Simulation summary

Pb0.756Sr0.244Se (Fm-3m), randomly substituted solid solution / r²SCAN+rVV10 / volume 29.4 Å³ per atom
E-type Gd2Si2O7 (Pnma) / r2SCAN / volume 13.2 Å³ per atom [expt.: Gd2Si2O7 (P-1): volume = 12.29 Å³/atom (diffraction)]